Computed values

formula; symmetry; system; method; remark; result; experiment
rhombohedral AlIn₂N₃; R3; -; DFT-HSE06; -; "computed largest gap near EF 1.716 eV; computed HOMO-LUMO gap 1.716 eV"; -
tetragonal HgBeGeSe₄; I-4; In substituting for Ge (In_{Ge}), 1 in 5; DFT-HSE06; -; "computed largest gap near EF 1.597 eV; computed HOMO-LUMO gap 0.000 eV"; -
rhombohedral TiLi₂TeO₆; R3; -; r2SCAN+SOC; -; "computed largest gap near EF 2.949 eV; computed HOMO-LUMO gap 2.949 eV"; TiLi2TeO6 (Pnn2): band gap = 3.67 eV
tetragonal Fe₄CeB₄; P4₂/n; Os substituting for Fe (Os_{Fe}), 12.5% Os; r2SCANh; doubtful; "computed largest gap near EF 0.639 eV; computed HOMO-LUMO gap 0.639 eV"; -
orthorhombic NbCa₂N₃; Cmc2₁; neutral H in an interstitial position (Hᵢ), 36-atom cell; DFT-PBEsol; -; "computed largest gap near EF 2.049 eV; computed HOMO-LUMO gap 0.084 eV"; -
orthorhombic TiAg₂K₂Se₄; C222; neutral antisite Ti on the Ag sublattice (Ti_{Ag}) (site 2 of 2), 36-atom cell; SOGGA; -; "computed largest gap near EF 0.873 eV; computed HOMO-LUMO gap 0.272 eV"; -
monoclinic bismuth orthoborate (BiBO₃); P2₁/c; Se substituting for O (Se_{O}) (site 1 of 3), 1 in 24; TASK; -; "computed largest gap near EF 4.625 eV; computed HOMO-LUMO gap 4.625 eV"; -
Cu2ZnSnS4; I-4; -; DFT-HSE06; -; "computed largest gap near EF 1.359 eV; computed HOMO-LUMO gap 1.359 eV"; -
orthorhombic Bi₂OS₂; Cmc2₁; neutral Bi vacancy defect (Vac_{Bi}) (4-fold site), 30-atom cell; optB88-vdW; -; "computed largest gap near EF 1.404 eV; computed HOMO-LUMO gap 0.000 eV"; undoped Bi2OS2 (tetragonal layered, CeOBiS2 type, P4/nmm): band gap = 0.99 eV (powder, diffuse reflectance)
Ge6STe5; Pm; neutral Ge vacancy (site 3 of 6), 24-atom cell; DFT-HSE06; doubtful: the k-mesh, or the interpolation on it, may be too coarse; computed largest gap near EF 0.404 eV; -
rhombohedral CoBaSe₂O₈; R-3; -; DD-RSH-CAM; -; "computed largest gap near EF 6.616 eV; computed HOMO-LUMO gap 6.616 eV; max. atomic spin moment ms 2.811 Bohr magnetons"; -
tetragonal barium zirconate (BaZrO₃); I4/mcm; Ge substituting for O (Ge_{O}) (4-fold site), 1 in 24; DFT-HSE06; -; "computed largest gap near EF 1.749 eV; computed HOMO-LUMO gap 1.522 eV; total spin magnetic moment of the cell 2 Bohr magnetons; max. atomic spin moment ms 0.703 Bohr magnetons"; undoped BaZrO3 (Pm-3m): band gap = 4.93 eV (powder, diffuse reflectance)
SrBi2O6; P63/mcm; neutral Bi vacancy, 36-atom cell; r2SCAN+D3(BJ)-ATM; -; "computed largest gap near EF 0.853 eV; computed HOMO-LUMO gap 0.853 eV"; undoped SrBi2O6 (P-31m): optical gap = 2.0 eV (diffuse reflectance)
W2SeTe3; Cm; As substituting for Se (site 2 of 2), 1 in 4; optB88-vdW; -; "computed largest gap near EF 0.466 eV; computed HOMO-LUMO gap 0.000 eV"; -
monoclinic PtSn₃S₄Se₄; Pm; neutral O in an interstitial position (Oᵢ), 24-atom cell; DD-r2SCANH; -; "computed largest gap near EF 1.403 eV; computed HOMO-LUMO gap 1.403 eV"; -
SnTiZrS₆; -; two-dimensional crystal; DFT-HSE06; -; "computed largest gap near EF 1.406 eV; computed HOMO-LUMO gap 1.406 eV"; -
alpha-lanthanum metaborate; -; -; DFT-HSE06; -; "computed largest gap near EF 7.373 eV; computed HOMO-LUMO gap 7.373 eV"; -
monoclinic Al₂Cu₂STe₃; C2; Cl substituting for S (Cl_{S}), 1 in 4; DFT-HSE06; -; "computed largest gap near EF 1.565 eV; computed HOMO-LUMO gap 0.000 eV"; -
orthorhombic CdMg₃S₂Se₂; Cmm2; neutral Se vacancy defect (Vac_{Se}), 32-atom cell; DFT-PBEsol; -; "computed largest gap near EF 2.031 eV; computed HOMO-LUMO gap 2.031 eV"; -
tetragonal SnCd₂Se₄; I-42m; -; RS-DDH; -; "computed largest gap near EF 2.090 eV; computed HOMO-LUMO gap 2.090 eV"; -
monoclinic BeCs₂O₂; C2/m; neutral Cs vacancy defect (Vac_{Cs}) (5-fold site), 30-atom cell; DD-r2SCANH; -; "computed largest gap near EF 2.840 eV; computed HOMO-LUMO gap 2.109 eV; total spin magnetic moment of the cell 1 Bohr magnetons; max. atomic spin moment ms 0.711 Bohr magnetons"; -
Na5InO4; Pmmn; -; DSH+SOC; -; "computed largest gap near EF 5.286 eV; computed HOMO-LUMO gap 5.286 eV"; -
monoclinic Hg₂CdSTe₂; C2; neutral antisite Cd on the S sublattice (Cd_{S}), 24-atom cell; DFT-HSE06; -; "computed largest gap near EF 0.961 eV; computed HOMO-LUMO gap 0.961 eV"; -
rhombohedral Cs₃PS₃; R3m; neutral S vacancy defect (Vac_{S}), 28-atom cell; DFT-r2SCAN; -; "computed largest gap near EF 1.354 eV; computed HOMO-LUMO gap 1.354 eV"; -
monoclinic Fe₂K₆O₅; Cm; -; DFT-HSE06; -; "computed largest gap near EF 2.661 eV; computed HOMO-LUMO gap 2.661 eV; max. atomic spin moment ms 3.410 Bohr magnetons"; -
B5N3P2; R3m; neutral P-on-B antisite (site 3 of 5), 40-atom cell; GFN1-xTB (tight binding); -; "computed largest gap near EF 0.835 eV; computed HOMO-LUMO gap 0.835 eV"; -
orthorhombic molybdenum(VI) oxide (MoO₃); Pnna; Cl substituting for O (Cl_{O}) (next to 1 Mo), 1 in 24; DFT-HSE06; -; "computed largest gap near EF 2.433 eV; computed HOMO-LUMO gap 0.000 eV"; undoped MoO3 (α): band gap = 3.0 eV (approximate, reported values vary from 2.7 to 3.2 eV)
tetragonal PtBa₃O₄; I4/mmm; Fe substituting for Pt (Fe_{Pt}), 1 in 4; HSE12; doubtful; computed largest gap near EF 2.437 eV; -
orthorhombic Al₂Ga₅InN₈; C222; -; DD-r2SCANH; -; "computed largest gap near EF 3.556 eV; computed HOMO-LUMO gap 3.556 eV"; -
orthorhombic lithium manganese silicate (Li₂MnSiO₄); Pmn2₁; neutral O vacancy defect (Vac_{O}) (site 1 of 3), 32-atom cell; DFT-r2SCAN; -; "computed largest gap near EF 2.559 eV; computed HOMO-LUMO gap 2.559 eV"; -
orthorhombic NbCuK₂S₄; Fddd; Zn substituting for Cu (Zn_{Cu}), 1 in 4; r2SCAN+rVV10; -; "computed largest gap near EF 1.855 eV; computed HOMO-LUMO gap 0.171 eV"; -
cubic barium fluorosilicate (BaSiF₆); Fm-3m; -; DFT-HSE06; -; "computed largest gap near EF 9.034 eV; computed HOMO-LUMO gap 9.034 eV"; -